Simulation summary

When Sn substituting for Al in In5AlAs6 in C2 (1 in 4) is calculated with mBEEF (remark: doubtful: it includes the strain energy of another functional's geometry), the energy of substitution is 1.48 eV.
We ran HSE06 on the (010) facet of monoclinic Sr4Cu2Al3 in C2/m, No. 12 (6.0 Å film) and found that its theoretical E_gap is 0.00 eV.
When tetragonal Al4SnSiSe2 in I-4, No. 82 is calculated with WC, the formation enthalpy is -0.25 eV atom⁻¹.
We ran BEEF-vdW on P_Ge (next to 2 Ge and 2 Sn) in tetragonal SnGe in P-4m2, No. 115 (1 in 16) (remark: doubtful) and found that its energy of substitution is 0.24 eV.
We ran DSH on a neutral K interstitial in KHBrI in Pm (48-atom cell) (remark: doubtful) and found that its net spin magnetisation per cell is 1 μ_B.
When a film, in (001) orientation, of BaMg2Au (about 13 Å thick (on the ordered crystal's own axes)) is calculated with PBEsol, the unit-cell edge length a is 4.481 Å, the b-axis length is 11.54 Å, the mean NN distance is 2.911 Å and the vertical distance between the top and bottom atoms is 11.28 Å.
We ran r2SCAN+D3(BJ)+SOC on monoclinic Ca2Ir2GaAl in C2/c, No. 15 and found that its density of states within about 0.4 eV of the Fermi energy is 0.385 states/eV per atom.
We ran PET-OMAD-S (machine-learned potential) on Zn_In in trigonal LaCuIn in P31m, No. 157 (1 in 9) and found that its energy of substitution is 0.58 eV.
When Ti substituting for Ta (site 3 of 3) in Ta3NbMo4 in P4/mmm (1 in 12) is calculated with GAM, the density of states within about 0.4 eV of the Fermi energy is 0.918 states/eV per atom.
We ran OFR2 on a neutral Bi interstitial in Ge3Bi2S6 in R3m (33-atom cell, from the pure elements) (remark: doubtful: it includes the strain energy of another functional's geometry) and found that its ΔEf is 0.59 eV.
When V_Zn^0 (site 1 of 3) in monoclinic Cu6Zn6In in C2/m, No. 12 (26-atom cell) is calculated with r²SCAN, the average displacement of first-nearest-neighbor atoms away from the defect site is -0.066 Å and the maximum host-atom displacement is 0.937 Å.
When trigonal TaMoN2 in P-3m1, No. 164 is calculated with LDA, the theoretical E_gap is 0.00 eV.
When undoped YCuO2 (phase not stated) is measured, the optical gap is 3.5 eV. We ran HSEsol on Si_Cu in hexagonal delafossite YCuO2 (12.5% Si) (remark: doubtful) and found that its theoretical width of the largest electronic gap close to EF is 0.770 eV.
When hexagonal LaRh6Ge4 in P-6m2, No. 187 is calculated with GAM, the density of states within about 0.4 eV of the Fermi energy is 0.425 states/eV per atom.
When Kr_i^0 in tetragonal Zr4GeSi in P4/mcc, No. 124 (24-atom cell) is calculated with r²SCAN, the density of states within about 0.4 eV of the Fermi energy is 0.489 states/eV per atom.
When a 2D form of rhombohedral Bi2S2Te in R-3m, No. 166 (3 layers) is calculated with r2SCAN+D3(BJ), the E_vac − E_VBM is 6.35 eV.
We ran LDA on the (11-20) facet of 3R-ScAgO2 (6.4 Å film) (remark: doubtful: it includes the strain energy of another functional's geometry) and found that its γ_surf is 1.17 J/m^2.
We ran MACE-MPA-0 (machine-learned potential) on the (010) facet of orthorhombic Bi2O3 in Pbcn, No. 60 (10.4 Å film) and found that its γ_surf is 0.27 J/m^2.
We ran optB86b-vdW on In_Zn in tetragonal Na2ZnSnTe4 in I-4, No. 82 (1 in 4) and found that its theoretical width of the largest electronic gap close to EF is 1.013 eV and its theoretical ε(lowest unoccupied) − ε(highest occupied) is 0.000 eV.
When the (0001) surface of Mg8Ag6Sn in R-3 (11.2 Å film) is calculated with HSE06, the E_vac − EF is 3.36 eV.
When Cu_Fe in monoclinic FeIr4 in C2/m, No. 12 (1 in 6) is calculated with r²SCAN, the density of states within about 0.4 eV of the Fermi energy is 0.779 states/eV per atom, the spin polarisation near the Fermi level is 0.55 %, the net spin magnetisation per cell is 3.3 μ_B and the largest local spin magnetic moment μ_spin is 3.214 μ_B.
We ran HISS on the (11-20) facet of rhombohedral Sc4Pt2AgZn in R-3m, No. 166 (11.6 Å film) (remark: doubtful: it includes the strain energy of another functional's geometry) and found that its γ_surf is 1.30 J/m^2.
Experimentally, undoped Ag2CdSiS4 (Pmn21) has a band gap of 2.56 eV (powder, diffuse reflectance). When Sb substituting for Si in Ag2CdSiS4 in Pmn21 (1 in 4) is calculated with AM05, the theoretical width of the largest electronic gap close to EF is 0.723 eV and the theoretical ε(lowest unoccupied) − ε(highest occupied) is 0.000 eV.
When the (010) facet of monoclinic CaNi2In2 in C2/m, No. 12 (6.0 Å film) is calculated with HSE06, the E_vac − EF is 3.70 eV.
When tetragonal AgGaS2 in I4/mcm, No. 140 is calculated with SCAN, the median photon energy hν for optical transitions is 5.614 eV.
When trigonal Sr6RhPt in P-31c, No. 163 is calculated with rev-vdW-DF2, the density of states within about 0.4 eV of the Fermi energy is 0.629 states/eV per atom.
We ran r²SCAN on NiIn6Bi2 in P-62m (remark: doubtful) and found that its density of states within about 0.2 eV of the Fermi energy is 0.398 states/eV per atom.
When trigonal CrV2MoN4 in P3m1, No. 156 is calculated with PBEsol, the unit-cell edge length a is 2.729 Å, the cell length c is 10.66 Å, the calculated density is 7.391 g/cc, the mean NN distance is 2.040 Å and the smallest interatomic separation is 2.000 Å.
We ran HSE12s on the (110) facet of monoclinic Ca5S4Se in C2/m, No. 12 (7.6 Å film) and found that its theoretical E_gap is 2.94 eV.
We ran TPSS on a neutral Al-on-Sb antisite (site 2 of 2) in Al4PAsSb2 in R3m (32-atom cell, from the pure elements) (remark: doubtful: it includes the strain energy of another functional's geometry) and found that its ΔEf is 1.92 eV.
We ran HSE12 on CoCuPt2NiAl5 in Amm2 and found that its magnetic moment per atom is 0.16 μB per atom.
When C_i^0 in monoclinic Pt2NiAgCu8 in P2/m, No. 10 (24-atom cell) is calculated with r²SCAN, the density of states within about 0.4 eV of the Fermi energy is 0.307 states/eV per atom.